When the Ag-Zn-Bi compound AgZnBi (#12) is calculated with HISS, the density of states N(E) averaged over approximately EF ± 0.2 eV is 0.222 states/eV per atom.

When manganese boride (Mn5B2) (#15) (uniaxial strain ∥ [010]: +3%) is calculated with CHGNet 0.3.0 (machine-learned potential), the mean atomic volume is 9.4 Å^3/atom.

When InFeB2O6 (R-3) (spins 120° spiral) is calculated with PBEsol, the nearest-neighbor distance averaged over all atoms is 1.526 angstrom.

We ran MACE-MPA-0 (machine-learned potential) on the Ta-Ru-Zn compound Ta8Ru3Zn (#123) (remark: without LO-TO splitting) and found that its maximum zone-center phonon frequency (no LO-TO splitting) is 181 1/cm.

When K2CoF6 (Fm-3m) is calculated with PBEsol, the density of states N(E) averaged over approximately EF ± 0.2 eV is 0.869 states/eV per atom, the spin polarization near EF is -100 % and the maximum spin magnetic moment on a single atom is 0.802 μB.

We ran LDA on magnesium cadmium yttrium silicide (MgCdY6Si4) (#123) (constrained to the MgCdY6Al4 lattice) and found that its density of states N(E) averaged over approximately EF ± 0.4 eV is 0.876 states/eV per atom.

We ran r2SCAN+rVV10 on C5FeS5 (#15) and found that its formation energy from the elements is 0.65 eV atom⁻¹.

We ran optB88-vdW on cesium barium oxide (Cs2BaO2) (#2) and found that its computed bandgap energy is 1.07 eV.

We ran rVV10 on NiTeMoO6 (#18) (remark: not the ground state) and found that its net magnetization is 0.22 μB/atom.

We ran r2SCAN on niobium gallium carbide (Nb5Ga3C) (#193) and found that its formation energy from the elements is -0.55 eV atom⁻¹.

We ran r2SCAN+rVV10 on tin platinum telluride (Sn2PtTe6) (#164) (-3.6% equibiaxial strain in (10-10), other strain components zero) and found that its nearest-neighbor distance averaged over all atoms is 2.843 angstrom, its smallest first-neighbour distance of tellurium is 2.684 angstrom and its longest Te bond length in the first coordination shell is 3.453 angstrom.

We ran MACE-MPA-0 (machine-learned potential) on the Cd-Pr-Bi compound Cd3PrBi2 (#164) and found that its formation energy from the elements is -0.26 eV atom⁻¹.

When chromium gallium nitride (Cr2GaN) (#160) (opposite spins on successive (11-20) layers) is calculated with PBEsol, the computed bandgap energy is 0.00 eV.

When manganese(II) oxide (#8) (P = 8 GPa) is calculated with PBEsol (remark: doubtful: it relaxed to a cell whose proportions differ from the given one's by over 8%), the mean atomic volume is 11.2 Å^3/atom. In the lab, MnO (Fm-3m) at ambient pressure shows a volume of 10.97 Å³/atom (diffraction).

We ran AM05 on scandium tin nitride (Sc2SnN3) (#164) and found that its density of states N(E) averaged over approximately EF ± 0.2 eV is 0.232 states/eV per atom.

We ran SCAN on 1T-tantalum diselenide and found that its density of states N(E) averaged over approximately EF ± 0.2 eV is 0.522 states/eV per atom and its average band velocity magnitude at EF is 5.183 10⁵ m/s.

When Ag2In3Bi (Fmm2) is calculated with HSE06, the mean atomic volume is 23.9 Å^3/atom.

We ran PBEsol on the Mn-Pd compound MnPd (#123) (remark: not the ground state; doubtful) and found that its cell parameter along the c axis is 3.400 angstrom. Measurements on it find a = 2.877, c = 3.585 Å (diffraction).

We ran HSE06 on MnCoSi (P-62m) (remark: doubtful: it includes the strain energy of another functional's geometry) and found that its formation energy from the elements is -0.26 eV atom⁻¹.

When Al3B3N4As2 (#38) is calculated with rev-vdW-DF2, the R(589 nm) is 24.76 %, the refractive index at a wavelength of 589 nm is 2.937, the imaginary refractive index (589 nm) is 0.338, the refractive index at a wavelength of 193 nm is 2.017 and the imaginary refractive index (193 nm) is 1.734.

When hafnium titanium nickel silicide (HfTiNi2Si2) (#160) (-1.5% equibiaxial strain in (0001), other strain components zero) is calculated with DD-r2SCANH, the computed Eg (direct) is 1.446 eV.

When lithium bismuth niobium oxide (LiBi2NbO6) (#146) (R3-ordered, unlike-pair fraction 40%) is calculated with HSE06 (remark: doubtful: it includes the strain energy of another functional's geometry), the energy per atom referenced to the R3-ordered phase with 71% unlike pairs is 68.03 meV/atom.

We ran LAK on bismuth niobate (#36) (uniaxial strain ∥ [010]: -1%) (remark: doubtful: the result may have an error that comes from the set-up or the analysis) and found that its CBM effective mass is 0.90 m₀.

When Mn3Al2B2 (Cmmm) (no spin) is calculated with vdW-DF-cx, the density of states N(E) averaged over approximately EF ± 0.4 eV is 0.874 states/eV per atom.